Calculated properties

| formula | space group | system | functional | remark | result | experiment |
|---|---|---|---|---|---|---|
| rhombohedral Pd2CuSn4 | R-3m | +1.8% shear, axes [0001] and [1-100] | AM05 | - | theoretical Eg 0.00 eV | - |
| hexagonal BN | P-6m2 | uniaxially strained by +1% along [0001] | HSE06 | - | theoretical Eg 5.68 eV | unstrained BN (P-6m2): optical gap = 6.04 eV (deep-UV cryogenic micro-photoluminescence of the exciton) |
| tetragonal ordered RuGe0.4Si0.6 | P4/mmm | - | PET-OMAD-S (machine-learned potential) | without LO-TO splitting | highest optical phonon frequency at Γ 435 1/cm | - |
| orthorhombic ordered Hf0.5Ti0.5PdW | Imm2 | - | PET-OMat-S (machine-learned potential) | - | frequency of the lowest Γ-point optical mode (negative values denote imaginary frequencies) -35.42 1/cm | - |
| tetragonal CuAg2Sn | I4/mmm | - | PET-MAD-S 1.6 (machine-learned potential) | - | frequency of the lowest Γ-point optical mode (negative values denote imaginary frequencies) 79.35 1/cm | - |
| BaSrBiF | P4/nmm | - | PBEsol | doubtful | direction-averaged optical dielectric constant 7.799; directionally averaged long-wavelength refractive index 2.793 | - |
| rhombohedral Mg2InNbO6 | R3 | using the Mg2LaNbO6 cell parameters | PBEsol | - | mean nearest-neighbour distance 2.030 Å; avg. NN distance at the In site (3 neighbors) 2.121 Å | - |
| tetragonal WPd2In | P4/mmm | - | PBEsol | - | frequency of the lowest Γ-point optical mode (negative values denote imaginary frequencies) 85.85 1/cm | - |
| cubic ordered ZnTe0.75Se0.25 | P-43m | - | PET-MAD-S 1.6 (machine-learned potential) | - | κl,avg (300 K) 16.13 W/m·K; orientation-averaged phonon thermal conductivity at 300 K for isotopically pure material 16.74 W/m·K | - |
| orthorhombic HfTaTi2N4 | Cmmm | - | PET-OMAD-S (machine-learned potential) | - | Voigt–Reuss–Hill shear modulus 146.3 GPa; Young's modulus (Voigt–Reuss–Hill average) 374.0 GPa; Hill-averaged Poisson ratio 0.278; longitudinal acoustic velocity (polycrystalline average) 6.761 km/s; isotropic aggregate VS 3.748 km/s; Debye temperature from elastic constants 573.4 K | - |
| cubic SrBrCl | F-43m | - | HSE06 | - | theoretical Eg 5.90 eV | - |
| RbCrS2 | R3m | - | PBEsol+SOC | - | maximum site-projected spin moment 2.950 μB; maximum absolute m_orb over all atomic sites 0.023 μB | - |
| Cs2K2Mg4SbAs3 | I4mm | -1.5% biaxial strain in the (001) plane | optB88-vdW | - | ΔE vs. the undeformed cell 2.312 meV atom⁻¹; avg. in-plane stress (+ = tension) -0.812 GPa | - |
| NaMoCl6 | R-3 | +1% uniaxial strain along [0001] | PET-OMat-S (machine-learned potential) | without LO-TO splitting | highest optical phonon frequency at Γ 344 1/cm | - |
| tetragonal Cs2GeCl5I | I4mm | - | HSE06 | - | atomic volume 34.8 A^3/atom | - |
| Ti3S3Se2Te | R3 | +2.4% uniaxial strain along [0001] | r²SCAN+D3(BJ) | - | frequency of the lowest Γ-point optical mode (negative values denote imaginary frequencies) 101.3 1/cm | - |